Simulation summary

compound & symmetry & system & functional & remark & highest zone-center phonon [cm⁻¹] & experimental value \\
\hline
calcium pyrotantalate & Fd-3m & - & r²SCAN & without LO-TO splitting & 911 & - \\
Ti2ZrVGe2 & P-4m2 & -1.5% biaxial strain in the (001) plane & PET-OMat-S (machine-learned potential) & without LO-TO splitting & 335 & - \\
CaZn$_3$O$_4$ & P-4m2 & - & GGA-PBEsol & without LO-TO splitting & 544 & - \\
AgCd$_2$InS$_4$ & I-42m & biaxially strained by -1.5% in the (001) plane & r²SCAN & without LO-TO splitting & 317 & - \\
YNi$_4$Sn & Cmmm & in the YNi$_4$Ge lattice & r²SCAN & without LO-TO splitting & 381 & - \\
AgCd$_2$InSe$_2$S$_2$ & Fmm2 & - & GGA-PBEsol & without LO-TO splitting & 294 & - \\
NaCl-type thallium iodide & - & - & optB88-vdW & without LO-TO splitting & 53 & TlI (CsCl type, Pm-3m): zone-centre TO phonon 53 cm⁻¹ (infrared absorption) \\
TiIrCoGe & I-4m2 & - & PET-OMat-S (machine-learned potential) & without LO-TO splitting & 274 & - \\
Hf$_3$MoIr$_2$ & Cmmm & - & PET-MAD-S 1.6 (machine-learned potential) & without LO-TO splitting & 205 & - \\
Mg$_2$ZrN$_2$ & P-3m1 & -2% [0001] uniaxial strain & HSE & without LO-TO splitting & 527 & - \\
Cd$_4$Hg$_2$S$_3$TeSe$_2$ & Cm & -3.6% biaxial strain parallel to (001), zero out-of-plane strain & Stillinger-Weber (force field) & without LO-TO splitting & 372 & - \\
MgScPdIn & F-43m & - & PET-MAD-S 1.6 (machine-learned potential) & without LO-TO splitting & 242 & - \\
HfWSi$_2$C$_4$ & P3m1 & - & HSE & without LO-TO splitting & 779 & - \\
Ga$_9$NAs$_8$ & P31m & biaxially strained by +1.6% in the (10-10) plane & PET-MAD-S 1.6+D3(BJ) (machine-learned potential) & without LO-TO splitting & 456 & - \\
Pb2VO4 & I4/mmm & on the lattice of Ba2VO4 & HSE03 & without LO-TO splitting & 600 & - \\
3R-NbS2 & R3m & +1.5% shear strain between [11-20] and [0001] & r2SCAN+D3(BJ) & without LO-TO splitting & 392 & unstrained NbS2 (3-layer polytype, R3m): highest zone-centre phonon 450 cm⁻¹ (Raman spectroscopy) \\